formula & space group & case & functional & compression modulus [GPa] & measured \\
\hline
WN & #194 & - & SevenNet-0 (machine-learned potential) & 403 & WN (P-6m2): bulk modulus = 342 GPa (powder, hydrostatic volume compression) \\
GaAl2As3 & I-4m2 & - & DFT-PBEsol & 71 & - \\
bcc Na & - & - & BLYP & 9 & bulk modulus = 6.2 GPa (298 K, isothermal) \\
In2PBr & R3m & - & DFT (LDA) & 26 & - \\
TaYBa2S6 & #225 & under 4 GPa & DFT-PBEsol & 91 & - \\
HfTiS4 & P-3m1 & - & r2SCAN+D3(BJ)-ATM & 38 & - \\
ordered Zr0.5Ti0.5NCl & #25 & - & PBE+D3(BJ) & 44 & - \\
Co3Mn & #123 & - & MEAM (force field) & 187 & - \\
beta-InSe & - & - & PBE+D3(BJ) & 27 & InSe (γ, R3m): bulk modulus = 24 GPa (single crystal, single-crystal XRD) \\
VCoO4 & #65 & - & SevenNet-0 (machine-learned potential) & 108 & - \\
HgCaGeSe3 & #174 & - & MACE-MPA-0 (machine-learned potential) & 21 & - \\
CdS & #186 & in the unit cell of CdSe & PBE+rVV10L & 29 & unstrained CdS (P63mc): bulk modulus = 62 GPa \\
AlN & - & - & DFT-PBEsol & 201 & bulk modulus = 201 GPa (ceramic, hot pressed, 1% porosity) \\
Pb3Y2Cd3 & #187 & - & PET-OMat-S (machine-learned potential) & 42 & - \\
α-GeSe & #62 & - & rVV10 & 29 & bulk modulus = 37.9 GPa \\
Sn3Si3N8 & R3 & - & PET-OMAD-S (machine-learned potential) & 173 & - \\